First-principles data

Calculations on Ga2Si4O11 in P-1 with MACE-MPA-0+D3(BJ) (machine-learned potential) yield a Voigt–Reuss–Hill shear modulus of 30.38 GPa, an E_VRH of 79.47 GPa and a Poisson's ratio (Voigt–Reuss–Hill average) of 0.308.
With LDA, we obtain for Cs3AgBr4 in Pm-3m a Voigt–Reuss–Hill shear modulus of 6.97 GPa, an E_VRH of 18.77 GPa, a maximum phonon frequency at Γ (simulation cell) of 122.3 cm-1, a Poisson's ratio (Voigt–Reuss–Hill average) of 0.347, a longitudinal wave speed cL in a polycrystal of 2.584 km/s and an isotropic aggregate VS of 1.251 km/s.
With r2SCAN, we obtain for K2AgOBr in P4/mmm a Voigt–Reuss–Hill shear modulus of 18.52 GPa, an E_VRH of 46.85 GPa, an elastic stiffness constant C11 of 51.45 GPa, an elastic stiffness constant C12 of 11.12 GPa and an elastic stiffness constant C13 of 17.22 GPa.
With PET-OMat-S (machine-learned potential), we obtain for ScGe2TaO8 in I-4m2 a Voigt–Reuss–Hill shear modulus of 83.04 GPa, an E_VRH of 218.4 GPa, an elastic stiffness constant C11 of 335.2 GPa, an elastic stiffness constant C12 of 83.08 GPa, an elastic stiffness constant C13 of 133.2 GPa and an elastic stiffness constant C33 of 430.1 GPa.
With PBEsol, we obtain for PdSO4 in C2/c a Voigt–Reuss–Hill shear modulus of 12.06 GPa, an E_VRH of 31.48 GPa, a Poisson's ratio (Voigt–Reuss–Hill average) of 0.304, a longitudinal wave speed cL in a polycrystal of 3.318 km/s and an isotropic aggregate VS of 1.759 km/s.
With PET-OMat-S (machine-learned potential), we obtain for RuAl7 in P4/mmm a Voigt–Reuss–Hill shear modulus of 29.18 GPa, an E_VRH of 79.93 GPa, an elastic stiffness constant C11 of 164.9 GPa, an elastic stiffness constant C12 of 87.87 GPa, an elastic stiffness constant C13 of 63.02 GPa and an elastic stiffness constant C33 of 164.7 GPa.
With PBEsol, we obtain for Ti2N2O in I4/mmm a Voigt–Reuss–Hill shear modulus of 44.15 GPa, an E_VRH of 122.4 GPa, an elastic stiffness constant C11 of 221.9 GPa, an elastic stiffness constant C12 of 185.3 GPa and an elastic stiffness constant C13 of 137.2 GPa.
Calculations on Sr2AuAs in Fm-3m with r2SCAN yield a Voigt–Reuss–Hill shear modulus of 28.40 GPa, an E_VRH of 70.86 GPa, an elastic stiffness constant C11 of 105.5 GPa, an elastic stiffness constant C12 of 17.44 GPa and an elastic stiffness constant C44 of 21.01 GPa.
Calculations on Ba2CaAl2As4 in C2/m with PBEsol yield a Voigt–Reuss–Hill shear modulus of 27.41 GPa, an E_VRH of 68.47 GPa, a Poisson's ratio (Voigt–Reuss–Hill average) of 0.249, a longitudinal wave speed cL in a polycrystal of 4.169 km/s and an isotropic aggregate VS of 2.410 km/s.
With PBEsol, we obtain for Au2AsPS8 in C2 a Voigt–Reuss–Hill shear modulus of 11.76 GPa, an E_VRH of 29.50 GPa, a Poisson's ratio (Voigt–Reuss–Hill average) of 0.255, a longitudinal wave speed cL in a polycrystal of 2.796 km/s and an isotropic aggregate VS of 1.604 km/s.
With PET-OMat-S (machine-learned potential), we obtain for PtCuAl in Imm2 a Voigt–Reuss–Hill shear modulus of 56.04 GPa, an E_VRH of 150.9 GPa, a Poisson's ratio (Voigt–Reuss–Hill average) of 0.346, a longitudinal wave speed cL in a polycrystal of 4.563 km/s, an isotropic aggregate VS of 2.212 km/s and an elastic Debye temperature θD of 308.5 K.
Calculations on Rb2SiH6 in Fm-3m with r2SCAN yield a Voigt–Reuss–Hill shear modulus of 10.71 GPa, an E_VRH of 27.13 GPa, an elastic stiffness constant C11 of 32.56 GPa, an elastic stiffness constant C12 of 12.72 GPa and an elastic stiffness constant C44 of 11.28 GPa.
Calculations on Pb3Sn3S2Se4 in P-3m1 with PBEsol yield a Voigt–Reuss–Hill shear modulus of 31.60 GPa, an E_VRH of 79.93 GPa, an elastic stiffness constant C11 of 96.72 GPa, an elastic stiffness constant C12 of 28.54 GPa, an elastic stiffness constant C13 of 44.33 GPa and an elastic stiffness constant C33 of 81.67 GPa.
Calculations on CaTa2O6 in P4/mmm with PBEsol yield a Voigt–Reuss–Hill shear modulus of 96.00 GPa, an E_VRH of 250.3 GPa, an elastic stiffness constant C11 of 449.5 GPa, an elastic stiffness constant C12 of 58.07 GPa and an elastic stiffness constant C13 of 107.0 GPa.
With PET-OMAD-S (machine-learned potential), we obtain for HgBe2S2Se in R3m a Voigt–Reuss–Hill shear modulus of 32.02 GPa, an E_VRH of 83.18 GPa, an elastic stiffness constant C11 of 95.13 GPa, an elastic stiffness constant C12 of 42.58 GPa, an elastic stiffness constant C13 of 47.95 GPa and an elastic stiffness constant C33 of 180.6 GPa.
With PET-OMat-S (machine-learned potential), we obtain for Sc2ZrAuCu2Al3 in Amm2 a Voigt–Reuss–Hill shear modulus of 50.10 GPa, an E_VRH of 129.3 GPa, a Poisson's ratio (Voigt–Reuss–Hill average) of 0.291, a longitudinal wave speed cL in a polycrystal of 5.242 km/s, an isotropic aggregate VS of 2.848 km/s and an elastic Debye temperature θD of 364.3 K.
With PBEsol, we obtain for NaLi2Sb in R3m a Voigt–Reuss–Hill shear modulus of 14.00 GPa, an E_VRH of 33.46 GPa, an elastic stiffness constant C11 of 65.96 GPa, an elastic stiffness constant C12 of 11.33 GPa and an elastic stiffness constant C13 of 2.11 GPa.
Calculations on SrPt2Cd3 in P6/mmm with SevenNet-l3i5 (machine-learned potential) yield a Voigt–Reuss–Hill shear modulus of 26.32 GPa, an E_VRH of 71.24 GPa, an elastic stiffness constant C11 of 97.72 GPa, an elastic stiffness constant C12 of 57.92 GPa, an elastic stiffness constant C13 of 72.01 GPa and an elastic stiffness constant C33 of 162.7 GPa.
Calculations on Mg3Zn3S4Te2 in P3m1 with PBEsol yield a Voigt–Reuss–Hill shear modulus of 17.54 GPa, an E_VRH of 47.51 GPa, an elastic stiffness constant C11 of 80.74 GPa, an elastic stiffness constant C12 of 41.22 GPa, an elastic stiffness constant C13 of 34.88 GPa and an elastic stiffness constant C33 of 106.3 GPa.
Calculations on Ca3ZnAl3Sn2 in P-62m with SevenNet-0 (machine-learned potential) yield a Voigt–Reuss–Hill shear modulus of 17.69 GPa, an E_VRH of 47.11 GPa, an elastic stiffness constant C11 of 69.73 GPa, an elastic stiffness constant C12 of 39.00 GPa, an elastic stiffness constant C13 of 32.65 GPa and an elastic stiffness constant C33 of 72.77 GPa.
Calculations on Ag2ZnGeS3Te in Cm with MACE-MPA-0+D3(BJ) (machine-learned potential) yield a Voigt–Reuss–Hill shear modulus of 13.00 GPa, an E_VRH of 36.24 GPa, a Poisson's ratio (Voigt–Reuss–Hill average) of 0.393, a longitudinal wave speed cL in a polycrystal of 3.763 km/s, an isotropic aggregate VS of 1.578 km/s and an elastic Debye temperature θD of 186.9 K.
With PBEsol, we obtain for NiPtAu8 in P4/m a Voigt–Reuss–Hill shear modulus of 32.90 GPa, an E_VRH of 93.30 GPa, a maximum phonon frequency at Γ (simulation cell) of 166.9 cm-1, a formation energy referenced to the I4/m phases of PtAu4 and NiAu4 of -1.843 meV/atom, a Poisson's ratio (Voigt–Reuss–Hill average) of 0.418 and a longitudinal wave speed cL in a polycrystal of 3.521 km/s.
Calculations on Al3GaP2Sb2 in Pm with PET-MAD-S 1.6 (machine-learned potential) yield a Voigt–Reuss–Hill shear modulus of 36.44 GPa, an E_VRH of 92.00 GPa, a maximum phonon frequency at Γ (simulation cell) of 410.4 cm-1, a formation energy referenced to the Pmc21 phases of Al2PSb and Ga2PSb of -1.288 meV/atom, a Poisson's ratio (Voigt–Reuss–Hill average) of 0.262 and a Vickers hardness (empirical model) of 5.503 GPa.
With EAM (force field), we obtain for AgCu in P4/mmm a Voigt–Reuss–Hill shear modulus of 33.63 GPa, an E_VRH of 92.07 GPa, an elastic stiffness constant C11 of 175.4 GPa, an elastic stiffness constant C12 of 75.95 GPa, an elastic stiffness constant C13 of 107.7 GPa and an elastic stiffness constant C33 of 124.8 GPa.
Calculations on Cr5NiPt2N2 in I4/mmm with PET-OMat-S (machine-learned potential) yield a Voigt–Reuss–Hill shear modulus of 104.6 GPa, an E_VRH of 254.1 GPa, a maximum phonon frequency at Γ (simulation cell) of 618.7 cm-1, a Poisson's ratio (Voigt–Reuss–Hill average) of 0.214, a longitudinal wave speed cL in a polycrystal of 5.220 km/s and an isotropic aggregate VS of 3.147 km/s.
With PET-OMat-S (machine-learned potential), we obtain for Ag2ZnVTe4 in I-4 a Voigt–Reuss–Hill shear modulus of 10.69 GPa, an E_VRH of 29.56 GPa, an elastic stiffness constant C11 of 52.53 GPa, an elastic stiffness constant C12 of 38.39 GPa, an elastic stiffness constant C13 of 36.65 GPa and an elastic stiffness constant C33 of 48.53 GPa.
Calculations on BeHgPb2As4 in I-42m with PET-MAD-S 1.6 (machine-learned potential) yield a Voigt–Reuss–Hill shear modulus of 27.51 GPa, an E_VRH of 70.61 GPa, an elastic stiffness constant C11 of 82.22 GPa, an elastic stiffness constant C12 of 43.08 GPa, an elastic stiffness constant C13 of 41.23 GPa and an elastic stiffness constant C33 of 74.42 GPa.
Calculations on AgCuZnGeSe4 in I-4 with PET-OMat-S (machine-learned potential) yield a Voigt–Reuss–Hill shear modulus of 22.07 GPa, an E_VRH of 58.36 GPa, an elastic stiffness constant C11 of 73.19 GPa, an elastic stiffness constant C12 of 44.28 GPa, an elastic stiffness constant C13 of 46.02 GPa and an elastic stiffness constant C33 of 72.61 GPa.
Calculations on fluorite CdF2 in Fm-3m with PBEsol yield a Voigt–Reuss–Hill shear modulus of 31.68 GPa, an E_VRH of 86.68 GPa, an elastic stiffness constant C11 of 181.8 GPa, an elastic stiffness constant C12 of 73.52 GPa, an elastic stiffness constant C44 of 21.78 GPa and a maximum phonon frequency at Γ (simulation cell) of 395.5 cm-1. Measurements on it find a shear modulus of 33 GPa, a C11 of 184 GPa (fluorite, single crystal, 295 K), a C12 of 67 GPa (cubic) and a C44 of 21.75 GPa.
Calculations on InGa3AlN5 in R3m with PET-OMAD-S (machine-learned potential) yield a Voigt–Reuss–Hill shear modulus of 86.84 GPa, an E_VRH of 222.4 GPa, an elastic stiffness constant C11 of 302.0 GPa, an elastic stiffness constant C12 of 107.4 GPa, an elastic stiffness constant C13 of 85.44 GPa and an elastic stiffness constant C33 of 360.0 GPa.
Calculations on B2Al5As4Sb3 in R3m with PBEsol yield a Voigt–Reuss–Hill shear modulus of 35.95 GPa, an E_VRH of 91.98 GPa, an elastic stiffness constant C11 of 110.9 GPa, an elastic stiffness constant C12 of 44.56 GPa, an elastic stiffness constant C13 of 40.75 GPa and an elastic stiffness constant C33 of 157.2 GPa.
Calculations on Sn4SSeTe2 in R-3m with LDA yield a Voigt–Reuss–Hill shear modulus of 34.19 GPa, an E_VRH of 84.91 GPa, an elastic stiffness constant C11 of 99.36 GPa, an elastic stiffness constant C12 of 27.33 GPa, an elastic stiffness constant C13 of 40.52 GPa and an elastic stiffness constant C33 of 78.33 GPa.